DFT results

chalcostibite copper antimony disulphide [Pnma, no. 62]
functional: DFT-LDA
electronic permittivity: 15.7

ZnSeO3 [Pbca]
functional: r2SCAN+rVV10
formation energy: -1.2 eV per atom
measured: ZnSeO3 (phase not stated): formation enthalpy -155.9 kcal/mol (298 K)

boron subphosphide [R-3m, no. 166]
functional: HSEsol
volume: 9 Å³ per atom

cubic lanthanum sesquioxide [Ia-3, no. 206]
functional: RPBE
volume: 19 Å³ per atom
measured: volume 18.62 Å³/atom (diffraction)

rock salt europium sulphide [Fm-3m, no. 225]
functional: r2SCAN0
remark: without LO-TO splitting
highest zone-center phonon: 175 cm⁻¹
measured: zone-centre TO phonon 186.5 cm⁻¹ (cubic, 2 K, IR measurement)

orthorhombic dicobalt silicide
functional: r2SCAN+D4
formation energy: -0.4 eV per atom
measured: formation enthalpy -117.2 kJ/mol (298 K)

Fe3P [I-4]
functional: MS2
formation energy: -0.3 eV per atom
measured: formation enthalpy -39.1 kcal/mol, or -0.424 eV/atom (298 K)

B1 baria
functional: BLYP
TO phonon at Γ: 77.5 cm⁻¹
measured: zone-centre TO phonon 132 cm⁻¹ (cubic)

rhombohedral cesium tribromogermanate [R3m, no. 160], geometry: r2SCAN-rVV10
functional: B3LYP
computed least direct gap: 2.04 eV

palmierite-type barium orthovanadate
functional: LAK
lattice constant a: 5.845 Å
lattice constant c: 21.493 Å
measured: a = 5.762, c = 21.287 Å (diffraction)

anhydrous beryllium sulfate [I-4, no. 82]
functional: vdW-DF2
lattice constant a: 4.549 Å
lattice constant c: 7.011 Å
measured: a = 4.49, c = 6.9 Å (diffraction)

KO6Te2Y [Pnma, no. 62]
functional: vdW-DF3-opt2
computed least direct gap: 2.86 eV

aluminium trichloride [C2/m, no. 12]
functional: B3LYP
remark: it relaxed far from the starting structure
computed band gap: 7.2 eV

GaS9SbSm4 [Aea2, no. 41]
functional: rVV10
remark: 4f levels left out
computed least direct gap: 2.15 eV
measured: optical gap 2.23 eV (orthorhombic)

rubidium cobalt trifluoride [Pm-3m, no. 221]
functional: GGA-PBE
volume: 15 Å³ per atom

defect chalcopyrite CdGa2S4 [I-4]
functional: LAK
lattice constant a: 5.669 Å
lattice constant c: 10.318 Å
measured: a = 5.536, c = 10.16 Å (defect chalcopyrite, powder, 300 K, X-ray diffraction)